Simulation summary

Sn2SSe [R-3m] was studied in PBE, where its calculated energy gap equals 0.00 eV.
Within PBEsol, a sheet of CdCl2-type nickel diiodide (2L) (remark: not the ground state; doubtful: the gap is so narrow that the bands may be crossed or inverted) is found to have a calculated energy gap of 0.10 eV. Experiment gives NiI2 (R-3m) a band gap of 2.03 eV (film, 1 layer, 2 K, scanning tunnelling spectroscopy).
Within HSE06, a (11-20)-oriented surface of KScO2 [R-3m, #166] (d_slab = 4.8 Å) is found to have a calculated energy gap of 3.27 eV.
SrCuO2 [Cmcm, #63] was studied in optB86b-vdW, where its calculated energy gap equals 0.00 eV. In experiments on it, the band gap is 1.42 eV (single crystal, 300 K, polarized absorption).